LDA gives triclinic AgLi2S3SeTa (P1, no. 1) a calculated band gap of 0.22 eV. When PtBi (P63/mmc) is measured, the band gap is 0 eV (B8_1, a metal, no gap). HISS+SOC gives NiAs-type PtBi (P63/mmc) a calculated band gap of 0.00 eV. HSE06 predicts that rhombohedral Ag3SeTaTe3 (R3m, no. 160) has a calculated band gap of 0.64 eV. HISS gives rhombohedral As5GaSc2Y2 (R-3m, no. 166) a calculated band gap of 0.00 eV. HSE06 predicts that orthorhombic ordered Cd0.75Hg0.25Se (Pmm2, no. 25) has a calculated band gap of 1.09 eV. HSE06 predicts that In7Sn5 (Pmm2) has a calculated band gap of 0.00 eV. WC predicts that tetragonal In5LaMn (P4/mmm, no. 123) (+0.5% (100) biaxial strain) has a calculated band gap of 0.00 eV. HSE06 predicts that tetragonal Cu2HgSnTe4 (I-4, no. 82) has a calculated band gap of 0.33 eV. LMBJ gives monoclinic C26H12F2N2O4 (P2_1/c, no. 14) (pressure: 2 GPa) a calculated band gap of 1.67 eV. PBEsol gives tetragonal CuMn4V5 (P4/mmm, no. 123) (pressure: 6 GPa) a calculated band gap of 0.00 eV. When unstrained AgCd2GaS4 (Pmn21) is measured, the band gap is 2.15 eV (300 K). TASK predicts that orthorhombic AgCd2GaS4 (Pmn2_1, no. 31) (-3% (001) biaxial strain) has a calculated band gap of 2.42 eV. GAM gives Ge2Zn2S3Te (Cm) a calculated band gap of 0.28 eV. B3LYP predicts that tetragonal Au2KP (I-42d, no. 122) has a calculated band gap of 1.91 eV. Measurements on unstrained AlLaO3 (R-3c) find a band gap of 5.6 eV (single crystal, optical measurement). GW (G₀W₀@PBE) gives cubic perovskite AlLaO3 (+1% (001) biaxial strain) a calculated band gap of 4.55 eV. r2SCAN gives orthorhombic Lu2O7TaY (Cmcm, no. 63) (+1.5% (001) biaxial strain) a calculated band gap of 3.72 eV. SOGGA gives rhombohedral CaO8Se2Tl2 (R-3m, no. 166) a calculated band gap of 3.22 eV.